DFT results

compound, symmetry, case, theory, result, experiment
tetragonal TiZrPb2O6, P4/mmm, at 3 gigapascals, DFT-PBEsol, lattice constant a 4.032 Å; lattice constant c 7.981 Å; density 8.311 g/cm³; mean distance to the nearest neighbour 2.129 Å; shortest distance from O to its first shell of neighbours 1.896 Å; longest distance from O to its first shell of neighbours 2.094 Å, -
trigonal GaScAs2, P3m1, at 4 gigapascals, DFT-PBE, lattice constant a 4.086 Å; lattice constant c 6.900 Å; density 4.402 g/cm³; mean distance to the nearest neighbour 2.492 Å, -
orthorhombic B5P3As2, Imm2, -, DFT-r2SCAN, lattice constant a 3.277 Å; lattice constant b 16.39 Å; lattice constant c 4.631 Å; density 3.964 g/cm³; mean distance to the nearest neighbour 1.974 Å, -
tetragonal Ru5Ta3B2, P4/mbm, -3.6% [110] uniaxial strain, DFT-PBE, lattice constant a 9.324 Å; lattice constant c 3.044 Å; density 13.44 g/cm³; mean distance to the nearest neighbour 2.326 Å; shortest distance from B to its first shell of neighbours 2.175 Å; longest distance from B to its first shell of neighbours 2.223 Å, -
PtCdC2, P4/nmm, at 5 GPa, DFT-PBE, lattice constant a 3.920 Å; lattice constant c 6.922 Å; density 10.35 g/cm³; mean distance to the nearest neighbour 1.767 Å; shortest distance from Cd to its first shell of neighbours 2.183 Å; longest distance from Cd to its first shell of neighbours 2.183 Å, -
Ti2S2Se, -, nanosheet, DFT-PBE, lattice constant a 3.714 Å; mean distance to the nearest neighbour 2.355 Å; height between the outermost atoms 6.662 Å, -
hexagonal Fe14PrEr3Si6, P6/mmm, -, DFT-PBE, lattice constant a 5.135 Å; lattice constant c 15.01 Å, -
ZrVS4, P-3m1, -, PBE+D3(BJ), lattice constant a 3.448 Å; lattice constant c 11.10 Å; density 3.931 g/cm³; mean distance to the nearest neighbour 2.461 Å; shortest distance from Zr to its first shell of neighbours 2.522 Å; longest distance from Zr to its first shell of neighbours 2.522 Å, -
AlSc2N3, Immm, at 6 GPa, DFT-PBE, lattice constant a 3.059 Å; lattice constant b 4.420 Å; lattice constant c 9.158 Å; density 4.262 g/cm³; mean distance to the nearest neighbour 2.124 Å; mean distance from the Al site to its 6 nearest neighbours 2.128 Å, -
orthorhombic AlCuAuPt, Pmmm, at 9 gigapascals, DFT-PBEsol, lattice constant a 3.663 Å; lattice constant b 3.785 Å; lattice constant c 3.936 Å; density 14.68 g/cm³; mean distance to the nearest neighbour 2.634 Å; mean distance from the Au site to its 12 nearest neighbours 2.684 Å, -
rhombohedral Au2Eu2Ba, R-3, -, PBE+U, lattice constant a 9.793 Å; lattice constant c 18.62 Å, -
hexagonal Ba3BPO7, P6_3mc, -0.75% [0001] uniaxial strain, DFT-r2SCAN, lattice constant a 5.530 Å; lattice constant c 14.59 Å; density 4.863 g/cm³; mean distance to the nearest neighbour 1.772 Å; shortest distance from O to its first shell of neighbours 1.392 Å; longest distance from O to its first shell of neighbours 1.540 Å, "unstrained Ba3BPO7 (hexagonal, P63mc): density = 4.883 g/cm³ (calculated from X-ray cell); unstrained Ba3BPO7 (P63mc): a = 5.49, c = 14.755 Å"
AuSbS2, C2/m, -, DFT-PBE, lattice constant a 7.014 Å; lattice constant b 3.861 Å; lattice constant c 7.346 Å; density 7.227 g/cm³; mean distance to the nearest neighbour 2.629 Å; β of the conventional cell 117.8 °, -
tetragonal Ni2PtCoFe4, P4mm, -, DFT-PBE, lattice constant a 3.015 Å; lattice constant c 10.74 Å; density 10.12 g/cm³; mean distance to the nearest neighbour 2.490 Å, -
AgInAu2Sn, P3m1, at 6 GPa, DFT-PBE, lattice constant a 4.544 Å; lattice constant c 5.864 Å; density 11.64 g/cm³; mean distance to the nearest neighbour 2.742 Å; shortest distance from Au to its first shell of neighbours 2.714 Å; longest distance from Au to its first shell of neighbours 3.320 Å, -
cubic SnCuNi2, F-43m, at 6 gigapascals, DFT-r2SCAN, lattice constant a 5.867 Å; density 9.855 g/cm³; mean distance to the nearest neighbour 2.541 Å; shortest distance from Ni to its first shell of neighbours 2.541 Å; longest distance from Ni to its first shell of neighbours 2.541 Å; change in volume -3.289 %, -
BaNi2Ga9, P6/mmm, -, DFT-PBE, lattice constant a 8.037 Å; lattice constant c 4.017 Å, -
Sr2RuSnO6, I4/m, +1% uniaxial strain along [001], DFT-PBEsol, lattice constant a 5.562 Å; lattice constant c 8.188 Å; density 6.437 g/cm³; mean distance to the nearest neighbour 2.109 Å; shortest distance from Sn to its first shell of neighbours 2.045 Å; longest distance from Sn to its first shell of neighbours 2.094 Å, -
cubic ordered Ga0.25Al0.75N, P-43m, -, DFT-PBE, lattice constant a 4.437 Å; density 3.929 g/cm³; mean distance to the nearest neighbour 1.914 Å; shortest distance from N to its first shell of neighbours 1.906 Å; longest distance from N to its first shell of neighbours 1.968 Å, -
MnTe, P63/mmc, at 2 GPa, DFT-PBEsol, lattice constant a 3.925 Å; lattice constant c 6.131 Å; density 7.410 g/cm³; mean distance to the nearest neighbour 2.736 Å; shortest distance from Mn to its first shell of neighbours 2.736 Å; longest distance from Mn to its first shell of neighbours 3.066 Å, "MnTe (P63/mmc) at ambient pressure: a = 4.148, c = 6.712 Å (300 K, XRD); MnTe (α, NiAs type, P63/mmc) at ambient pressure: density = 6.14 g/cm³ (from older lattice constants, X-ray lattice constants)"
sinoite (Si2N2O), -, ε_biax = +1% in the (100) plane, DFT-PBEsol, lattice constant a 8.892 Å; lattice constant b 5.576 Å; lattice constant c 4.916 Å; density 2.730 g/cm³; mean distance to the nearest neighbour 1.673 Å; shortest distance from Si to its first shell of neighbours 1.632 Å, "Si2N2O (Cmc21): a = 8.871, b = 5.491, c = 4.85 Å (diffraction, on the paper's own axes); unstrained Si2N2O (Cmc21): density = 2.8 g/cm³ (theoretical (fully dense) density)"
orthorhombic ordered Zr0.5Ti0.5Si, Pmmn, -, DFT-PBEsol, lattice constant a 3.674 Å; lattice constant b 7.452 Å; lattice constant c 4.732 Å; density 5.005 g/cm³; mean distance to the nearest neighbour 2.607 Å; shortest distance from Zr to its first shell of neighbours 2.744 Å, -
tetragonal Pd4V2Hf2Si7, I4/mmm, -, DFT-PBE, lattice constant a 13.09 Å; lattice constant c 5.292 Å, -
ZrReCo, Amm2, -, DFT-PBE, lattice constant a 8.384 Å; lattice constant b 5.109 Å; lattice constant c 8.811 Å, -
trigonal ScGe2SbTe5, P3m1, -0.5% [11-20] uniaxial strain, rev-vdW-DF2, lattice constant a 4.213 Å; lattice constant c 17.09 Å; density 6.025 g/cm³; mean distance to the nearest neighbour 2.927 Å; shortest distance from Sc to its first shell of neighbours 2.884 Å; longest distance from Sc to its first shell of neighbours 3.019 Å, -
Cu3AsP2Cl2, Fmm2, at 4.5 GPa, DFT-PBE, lattice constant a 6.332 Å; lattice constant b 7.998 Å; lattice constant c 12.09 Å; density 4.323 g/cm³; mean distance to the nearest neighbour 2.265 Å; shortest distance from As to its first shell of neighbours 2.292 Å, -
hexagonal AlNb4C3, P6_3/mmc, -, DFT-PBE, lattice constant a 3.149 Å; lattice constant c 24.31 Å; density 6.916 g/cm³; mean distance to the nearest neighbour 2.287 Å, "a = 3.13, c = 24.12 Å, density = 6.98 g/cm³"
orthorhombic Ti2LaKO6, Amm2, -, DFT-PBE, lattice constant a 7.861 Å; lattice constant b 5.586 Å; lattice constant c 5.605 Å; density 4.989 g/cm³; mean distance to the nearest neighbour 2.067 Å, -
orthorhombic PbSn2Si, Pmm2, -, DFT-PBE, lattice constant a 4.521 Å; lattice constant b 4.587 Å; lattice constant c 6.535 Å; density 5.792 g/cm³; mean distance to the nearest neighbour 2.748 Å; shortest distance from Si to its first shell of neighbours 2.690 Å, -
orthorhombic Ga4P2AsSb, Amm2, -1.5% [100] uniaxial strain, DFT-r2SCAN, lattice constant a 3.952 Å; lattice constant b 8.030 Å; lattice constant c 11.44 Å; density 4.918 g/cm³; mean distance to the nearest neighbour 2.415 Å; shortest distance from Sb to its first shell of neighbours 2.546 Å, -
monoclinic ordered Ge0.5Si2.5N4, Pm, ε_biax = +0.8% in the (001) plane, DFT-PBEsol, lattice constant a 7.739 Å; lattice constant b 2.963 Å; lattice constant c 7.681 Å; density 3.544 g/cm³; mean distance to the nearest neighbour 1.745 Å; shortest distance from Si to its first shell of neighbours 1.721 Å, -
monoclinic Ga2InAl5P2As6, Pm, -, DFT-PBEsol, lattice constant a 5.665 Å; lattice constant b 4.009 Å; lattice constant c 16.06 Å; density 4.101 g/cm³; mean distance to the nearest neighbour 2.427 Å; β of the conventional cell 90.08 °, -